## LaOs2Zn2C (P4/mmm)
PBEsol results
electronic density of states near the Fermi level (within about 0.2 eV): 0.546 states/eV per atom

## uranium nickel phosphide (UNiP2) (P4/nmm)
LDA results
electronic density of states near the Fermi level (within about 0.2 eV): 1.381 states/eV per atom
spin polarization near the Fermi level: 59.68 %
largest on-site spin moment: 0.959 μB

## hafnium molybdenum nitride (HfMoN2) (P-6m2), (10-10)-plane biaxial strain: -1.5%
LDA results
electronic density of states near the Fermi level (within about 0.2 eV): 0.373 states/eV per atom

## BaRu2SiP (I4mm), under uniaxial strain of -3% in the [001] direction
r2SCAN results
electronic density of states near the Fermi level (within about 0.2 eV): 0.392 states/eV per atom
strain energy per atom: 3.424 meV per atom
uniaxial stress (+ tensile, − compressive): -1.916 GPa

## cubic perovskite lanthanum iron oxide
SCAN results
electronic density of states near the Fermi level (within about 0.2 eV): 0.295 states/eV per atom
spin polarization near the Fermi level: -34.05 %
largest on-site spin moment: 3.728 μB
observed: LaFeO3 (Pnma): ordered moment = 3.77 μB (powder, for Fe, time-of-flight neutron diffraction)

## intermetallic Rh8Cu (I4/mmm), under 8 GPa
vdW-DF2 results
electronic density of states near the Fermi level (within about 0.2 eV): 1.955 states/eV per atom

## scandium cobalt arsenide (Sc2CoAs) (Amm2), ε_biax = +2.4% in the (010) plane, all other strains zero
r2SCAN results
electronic density of states near the Fermi level (within about 0.2 eV): 0.624 states/eV per atom
mean carrier speed at the Fermi energy: 1.898 10⁵ m/s
strain energy per atom: 15.50 meV per atom
average in-plane normal stress (+ tensile, − compressive): 5.758 GPa

## In3Sn (P63/mmc)
revTPSS results
remark: doubtful
electronic density of states near the Fermi level (within about 0.2 eV): 0.463 states/eV per atom

## intermetallic TiAu6In (C2/m)
optPBE-vdW results
electronic density of states near the Fermi level (within about 0.2 eV): 0.409 states/eV per atom

## zirconium tantalum telluride (Zr2TaTe6) (C2/m), [100], [010] shear strain component = +1.5%
rev-vdW-DF2 results
electronic density of states near the Fermi level (within about 0.2 eV): 0.481 states/eV per atom
strain energy per atom: 0.569 meV per atom
shearing stress: 0.421 GPa

## Mn2Hg2S3Te (Pmmm)
HSE06 results
remark: not the ground state
electronic density of states near the Fermi level (within about 0.2 eV): 0.093 states/eV per atom
spin polarization near the Fermi level: 8.61 %
largest on-site spin moment: 4.599 μB

## niobium zinc aluminum carbide (Nb4ZnAlC2) (P-6m2)
BLYP results
electronic density of states near the Fermi level (within about 0.2 eV): 0.480 states/eV per atom

## Y2SiGe (Amm2)
optB86b-vdW results
electronic density of states near the Fermi level (within about 0.2 eV): 0.497 states/eV per atom
mean carrier speed at the Fermi energy: 4.494 10⁵ m/s

## nickel tin antimonide (Ni2SnSb) (P-6m2), (11-20)-plane biaxial strain: +2.25%
MS1 results
electronic density of states near the Fermi level (within about 0.2 eV): 0.491 states/eV per atom
mean carrier speed at the Fermi energy: 6.548 10⁵ m/s
strain energy per atom: 9.533 meV per atom
average in-plane normal stress (+ tensile, − compressive): 3.890 GPa

## intermetallic RuNi2Ga (P4/mmm), keeping the FeNi2Ga lattice
PBEsol+SOC results
electronic density of states near the Fermi level (within about 0.2 eV): 1.245 states/eV per atom
maximum on-site orbital magnetic moment (absolute value): 0.014 μB

## ScBi (Pm-3m)
rMS-RPBEl results
electronic density of states near the Fermi level (within about 0.2 eV): 1.412 states/eV per atom

## platinum nickel germanide (PtNi2Ge4) (R-3m), ε_biax = +2.4% in the (0001) plane, all other strains zero
optPBE-vdW results
electronic density of states near the Fermi level (within about 0.2 eV): 0.396 states/eV per atom
strain energy per atom: 13.61 meV per atom
average in-plane normal stress (+ tensile, − compressive): 5.458 GPa

## manganese vanadium sulfide (MnV2S6) (C2/m)
MS0 results
remark: doubtful
electronic density of states near the Fermi level (within about 0.2 eV): 0.233 states/eV per atom
spin polarization near the Fermi level: -52.84 %
largest on-site spin moment: 2.111 μB

## intermetallic Y3Ni2ZnAl3 (P-62m)
PBEsol results
electronic density of states near the Fermi level (within about 0.2 eV): 0.551 states/eV per atom

## Pt5Cu (P4/mmm)
LDA results
electronic density of states near the Fermi level (within about 0.2 eV): 1.585 states/eV per atom

## titanium vanadium tin oxide (Ti5VSn2O2) (Amm2)
PBEsol results
electronic density of states near the Fermi level (within about 0.2 eV): 0.692 states/eV per atom

## L10 TiRh, (001)-plane biaxial strain: -1%
HSE06 results
electronic density of states near the Fermi level (within about 0.2 eV): 0.720 states/eV per atom
mean carrier speed at the Fermi energy: 5.840 10⁵ m/s

## intermetallic Ag5Li4 (I4/mmm)
PBEsol results
electronic density of states near the Fermi level (within about 0.2 eV): 0.325 states/eV per atom

## calcium chromium manganese phosphide (CaCrMnP2) (I-4m2)
optB86b-vdW results
electronic density of states near the Fermi level (within about 0.2 eV): 0.579 states/eV per atom
spin polarization near the Fermi level: -3.47 %
largest on-site spin moment: 1.664 μB

## NbRuIr2 (P4/mmm)
PBEsol results
electronic density of states near the Fermi level (within about 0.2 eV): 0.661 states/eV per atom
mean carrier speed at the Fermi energy: 5.274 10⁵ m/s
ν_H: 0.258
polycrystalline longitudinal sound velocity: 5.967 km s⁻¹
v_t (polycrystal): 3.410 km s⁻¹
elastic Debye temperature θ_D: 462.7 K

## iron cadmium germanide (Fe4Cd3Ge) (P4/mmm)
HSE06 results
remark: doubtful: it relaxed to a cell whose proportions differ from the given one's by over 8%
electronic density of states near the Fermi level (within about 0.2 eV): 0.348 states/eV per atom
spin polarization near the Fermi level: -27.78 %
largest on-site spin moment: 3.310 μB

## intermetallic RuSn2 (Fm-3m)
vdW-DF-C09 results
electronic density of states near the Fermi level (within about 0.2 eV): 0.832 states/eV per atom
mean carrier speed at the Fermi energy: 4.838 10⁵ m/s
Voigt–Reuss–Hill shear modulus: 26.80 GPa
Young's modulus (Voigt–Reuss–Hill average): 74.49 GPa
C11: 153.9 GPa
C12: 91.96 GPa

## intermetallic Ru2Al3 (I4/mmm)
rSCAN results
remark: doubtful: the average over energy may be far from the value at the Fermi level itself, and can even change the other way
electronic density of states near the Fermi level (within about 0.2 eV): 0.232 states/eV per atom

## molybdenum diphosphide (MoP2) (C2/m)
PBEsol results
electronic density of states near the Fermi level (within about 0.2 eV): 0.219 states/eV per atom
ΔE relative to Cmc21: 17.45 meV per atom

## 1T-palladium diselenide, [0001], [1-100] shear strain component = +3.6%
AM05 results
electronic density of states near the Fermi level (within about 0.2 eV): 0.413 states/eV per atom
mean carrier speed at the Fermi energy: 5.763 10⁵ m/s
strain energy per atom: 1.806 meV per atom
shearing stress: 0.907 GPa

## hafnium titanium tungsten carbide (Hf2TiW3C2) (P3m1), (0001)-plane biaxial strain: +2.25%
r2SCAN results
electronic density of states near the Fermi level (within about 0.2 eV): 0.879 states/eV per atom
strain energy per atom: 17.18 meV per atom
average in-plane normal stress (+ tensile, − compressive): 8.181 GPa

## Mo2TaSe2Te4 (P3m1)
r2SCAN+rVV10 results
electronic density of states near the Fermi level (within about 0.2 eV): 0.428 states/eV per atom